Computed values

G0W0 with spin-orbit coupling predicts that Zn2GaPN4 (space group I-4, tetragonal) has a calculated energy gap of 4.13 eV.

r2SCAN meta-GGA gives the (111) surface of fcc Ir (space group Fm-3m) a work function of 5.53 eV. When it is measured, the work function is 5.7 eV (fcc, (111) face).